Within r²SCAN, a Na dopant on a Ca site (site 2 of 3) in Ag3MgCa2 (P-3m1) (1 in 12) is found to have a lattice constant a of 5.040 Å, a cell length c of 12.32 Å, an avg. dopant–NN distance (8 neighbors) of 2.913 Å and a relative change in volume per atom of -0.973 %.
Within r²SCAN, Ba substituting for Sr (4-fold site) in Sr5Ag3 (Fmmm) (1 in 20) is found to have a lattice constant a of 11.93 Å, a cell length b of 11.98 Å, a cell length c of 16.13 Å, an avg. dopant–NN distance (4 neighbors) of 3.431 Å and a relative change in volume per atom of 0.597 %.
Within r²SCAN, a Te dopant on a P site in Zn2Si2PAs3 (C2) (1 in 4) is found to have a lattice constant a of 12.26 Å, a cell length b of 5.588 Å, a cell length c of 5.609 Å, an avg. dopant–NN distance (4 neighbors) of 2.626 Å and a relative change in volume per atom of 2.649 %.
A Zn dopant on an Al site in AlCoMn2 (F-43m) (12.5% Zn) was studied in r²SCAN (remark: doubtful: the run may have ended in a false, metastable or unconverged electronic or spin state), where its lattice constant a equals 5.896 Å, its avg. dopant–NN distance (8 neighbors) equals 2.541 Å and its relative change in volume per atom equals -0.550 %.
An I dopant on a Se site (site 5 of 5) in Pt2Hf3Se10 (C2/m) (5% I) was studied in r²SCAN+D3(BJ), where its lattice constant a equals 13.87 Å, its cell length b equals 3.748 Å, its cell length c equals 14.15 Å and its relative change in volume per atom equals 1.266 %.
Sn substituting for Ga in Ba3Ga2Ge2 (Immm) (1 in 10) was studied in r²SCAN, where its lattice constant a equals 4.338 Å, its cell length b equals 5.105 Å, its cell length c equals 19.91 Å, its avg. dopant–NN distance (3 neighbors) equals 2.717 Å and its relative change in volume per atom equals 0.845 %.
Ti3Fe2Al (P4/mmm) was studied in r²SCAN, where its lattice constant a equals 2.936 Å, its cell length c equals 9.597 Å, its D_calc equals 5.664 g/cc, its mean nearest-neighbour (NN) spacing equals 2.584 Å and its average distance from Al to its 12 nearest neighbors equals 2.837 Å.
Ir substituting for Mg in MgO2 (Pa-3) (1 in 8) was studied in r²SCAN, where its lattice constant a equals 4.852 Å, its avg. dopant–NN distance (6 neighbors) equals 2.016 Å and its relative change in volume per atom equals 1.653 %.
Sc4SbS2 (P21/m) was studied in r²SCAN, where its lattice constant a equals 3.815 Å, its cell length b equals 12.36 Å and its cell length c equals 6.354 Å.
MoW2Ta (P4/mmm) was studied in r²SCAN, where its lattice constant a equals 3.188 Å and its cell length c equals 6.402 Å.
Within r²SCAN, In substituting for Ge (site 1 of 3) in Pt2Ni12Ge7 (P-6) (1 in 14) is found to have a lattice constant a of 10.13 Å, a cell length c of 2.930 Å, an avg. dopant–NN distance (9 neighbors) of 2.568 Å and a relative change in volume per atom of 1.298 %.
Within r²SCAN, an Au dopant on a Ga site in GaTi2N (P63/mmc) (1 in 8) is found to have a lattice constant a of 3.004 Å, a cell length c of 13.29 Å, an avg. dopant–NN distance (12 neighbors) of 2.904 Å and a relative change in volume per atom of 0.748 %.
Within r²SCAN, MgCo (Fd-3m) is found to have a lattice constant a of 11.35 Å. Experimentally, it has a = 11.434 Å (diffraction).
Within r²SCAN, an Ag dopant on a Mg site (4-fold site) in CaMg2PBi (P3m1) (1 in 18) is found to have a lattice constant a of 4.460 Å, a cell length c of 7.410 Å, an avg. dopant–NN distance (4 neighbors) of 2.803 Å and a relative change in volume per atom of -0.400 %.
Within r²SCAN, Cd2Hg4ZnTe7 (Cm) is found to have a lattice constant a of 7.961 Å, a cell length b of 13.79 Å and a cell length c of 26.48 Å.
A Pt dopant on an Ir site (site 1 of 2) in Ir2Si (Pnma) (1 in 16) was studied in r²SCAN, where its lattice constant a equals 5.313 Å, its cell length b equals 3.988 Å, its cell length c equals 7.650 Å, its avg. dopant–NN distance (13 neighbors) equals 2.769 Å and its relative change in volume per atom equals 0.451 %.
Within r²SCAN, a Sb dopant on a Ge site (site 1 of 4) in Sn2Si5Ge7 (I-4m2) (1 in 14) is found to have a lattice constant a of 4.057 Å, a cell length c of 40.30 Å, an avg. dopant–NN distance (4 neighbors) of 2.609 Å and a relative change in volume per atom of 1.929 %.
Within r²SCAN, an Ag dopant on a Cu site (site 1 of 2) in AlGa3Cu4O8 (P2/m) (1 in 8) is found to have a lattice constant a of 5.096 Å, a cell length b of 2.938 Å, a cell length c of 11.52 Å, an avg. dopant–NN distance (2 neighbors) of 2.024 Å and a relative change in volume per atom of 1.285 %.
Within r²SCAN, a Li dopant on a Mg site in Zn3MgSi2O8 (Imm2) (1 in 4) is found to have a lattice constant a of 5.597 Å, a cell length b of 5.752 Å, a cell length c of 8.449 Å, an avg. dopant–NN distance (4 neighbors) of 1.998 Å and a relative change in volume per atom of -0.521 %.
An Au dopant on a Hg site in HgCdS2 (Pna21) (1 in 8) was studied in r²SCAN, where its lattice constant a equals 7.173 Å, its cell length b equals 8.335 Å, its cell length c equals 6.814 Å, its avg. dopant–NN distance (4 neighbors) equals 2.482 Å and its relative change in volume per atom equals -0.999 %.
An Al dopant on a Co site in Pd3CoSi4 (Pm) (1 in 4) was studied in r²SCAN, where its lattice constant a equals 5.486 Å, its cell length b equals 3.403 Å, its cell length c equals 6.077 Å, its avg. dopant–NN distance (6 neighbors) equals 2.571 Å and its relative change in volume per atom equals 2.047 %.
A Co dopant on a Pt site (next to 3 In and 9 Pt) in InPt5 (P-62m) (3.33% Co) was studied in r²SCAN, where its lattice constant a equals 4.854 Å, its cell length c equals 4.678 Å, its avg. dopant–NN distance (12 neighbors) equals 2.778 Å and its relative change in volume per atom equals -0.414 %.
Au3Pt (Pmm2) was studied in r²SCAN, where its lattice constant a equals 2.880 Å, its cell length b equals 4.799 Å and its cell length c equals 4.902 Å.
Within r²SCAN, an Ir dopant on a Zr site in K2NiF4-type ZrBa2O4 (1 in 5) is found to have a lattice constant a of 4.161 Å, a cell length c of 13.43 Å, an avg. dopant–NN distance (6 neighbors) of 2.033 Å and a relative change in volume per atom of -1.977 %.
An Y dopant on a Ba site in cubic ZrBaO3 (Pm-3m) (1 in 8) was studied in GGA-PBEsol, where its lattice constant a equals 4.155 Å, its avg. dopant–NN distance (12 neighbors) equals 2.840 Å and its relative change in volume per atom equals -1.858 %.
Ga2CuPd3 (C2/c) was studied in r²SCAN, where its lattice constant a equals 7.293 Å, its cell length b equals 13.16 Å and its cell length c equals 5.118 Å.
Within r²SCAN, Rh2CaGeP (I4mm) is found to have a lattice constant a of 4.056 Å, a cell length c of 10.18 Å, a D_calc of 6.931 g/cc, a mean nearest-neighbour (NN) spacing of 2.528 Å and a shortest nearest-neighbor distance of 2.349 Å.
Within GGA-PBEsol, NiCo (C2/m) is found to have a lattice constant a of 9.009 Å, a cell length b of 2.442 Å, a cell length c of 4.271 Å, a D_calc of 9.419 g/cc, a mean nearest-neighbour (NN) spacing of 2.434 Å and a β (conventional cell) of 118.0 degrees.
Al substituting for Sn in SnTe2 (P63mc) (1 in 8) was studied in r²SCAN+D3(BJ), where its lattice constant a equals 4.138 Å, its cell length c equals 12.53 Å, its avg. dopant–NN distance (6 neighbors) equals 2.829 Å and its relative change in volume per atom equals -2.477 %.
Ca5SbP2 (I4/mcm) was studied in r²SCAN, where its lattice constant a equals 7.926 Å and its cell length c equals 13.77 Å.
Within r²SCAN, CuLaSe2 (P21/c) is found to have a lattice constant a of 6.852 Å, a cell length b of 7.594 Å and a cell length c of 7.244 Å. Experimentally, it has a = 6.814, b = 7.582, c = 7.205 Å (153 K, X-ray diffraction, on the paper's own axes).
Ta4NiAl (P4/mcc) was studied in r²SCAN, where its lattice constant a equals 6.291 Å and its cell length c equals 4.956 Å.